Calculations on Nb₂SSe₃ (P3m1) with HSE06+D3(BJ) yield a theoretical band gap of 0.00 eV.
With M06-HF, we obtain for In2AlN3 (I-4m2) (+1.5% biaxial strain in the (001) plane) a theoretical band gap of 7.76 eV.
With RS-DDH, we obtain for trirutile-type MgTa₂O₆ a theoretical smallest direct gap of 4.959 eV. Experiment gives it an optical gap of 4.28 eV (at an unstated temperature, from the absorption edge in transmission, on a single crystal).
With r2SCAN meta-GGA, we obtain for chalcopyrite AgAlSe₂ (remark: without LO-TO splitting) a highest zone-center phonon of 360 cm⁻¹.
With rMS-RPBEl, we obtain for the Zr-Pt-Pd-Mg compound ZrPtPdMg (F4̄3m) a formation energy of -0.88 eV per atom.
With DFT (PBEsol), we obtain for tantalum titanium niobium silicide (TaTiNb₄Si₄) (P4/m) (+1% biaxial strain in (001), no Poisson relaxation) a density of states within about 0.2 eV of the Fermi level of 0.570 states/eV per atom, an energy relative to the unstrained cell of 4.619 meV/atom and a mean in-plane stress, positive in tension of 4.667 GPa.
With BEEF-vdW, we obtain for Ir3Zn (Pmmm) a density of states within about 0.2 eV of the Fermi level of 0.916 states/eV per atom, a mean Fermi velocity of 3.480 10⁵ m/s, a Drude plasma energy (mean over directions) of 5.332 eV and a resistivity times mean free path, ρλ (mean over directions) of 8.125 10⁻¹⁶ Ω m².
With LAK, we obtain for Li₄Sr₃SnGeN₆ (Cm) (remark: doubtful) a hole mass (harmonic mean over directions) of 1.467 m_e.